Calculated properties

Q: What does DFT-r2SCAN give for cubic Ba$_2$AlTaO$_6$ (barium aluminum tantalate) (space group #225)?
A: The mean electron mass is 0.92 electron masses.

Q: What does PET-MAD-S 1.6 (machine-learned potential) give for rhombohedral TaO (tantalum monoxide) (space group #166) (remark: without LO-TO splitting)?
A: The top optical phonon is 324 cm⁻¹.

Q: What does DFT-r2SCAN give for orthorhombic Al$_4$P$_3$Sb (space group #38) (uniaxially strained by -3.6% along [100])?
A: The lattice constant a is 3.847 Å, the lattice constant b is 8.004 Å, the lattice constant c is 11.48 Å, the density is 3.031 g/cm³, the mean distance to the nearest neighbour is 2.394 Å and the shortest distance from P to its first shell of neighbours is 2.355 Å.

Q: What does DFT-r2SCAN give for monoclinic Fe$_2$NaTe$_4$Tl (space group #5) (remark: doubtful: it relaxed to a cell whose proportions differ from the given one's by over 8%; without LO-TO splitting)?
A: The top optical phonon is 240 cm⁻¹.

Task: estimate the v2-sregTM result for Fe3GaAl2 (space group P4/mmm) (-3.6% biaxial strain in the (001) plane, other dimensions held).
Answer: net moment 0.3 μB per atom

Q: What does DFT-r2SCAN give for NaKCl2 (space group R-3m)?
A: The volume is 26 Å³ per atom.

Q: What does DFT-HSE06 give for monoclinic Ba$_2$Er$_2$O$_5$ (space group #12) (+2.25% (010) biaxial strain, out-of-plane dimension fixed)?
A: The calculated band gap is 4.6 eV.

Experimentally, AgAlO2 (Pna21) has a band gap of 2.95 eV (powder).
Task: estimate the GW (G₀W₀@PBEsol) result for orthorhombic AgAlO$_2$ (silver aluminate) (space group #33).
Answer: calculated band gap 2.2 eV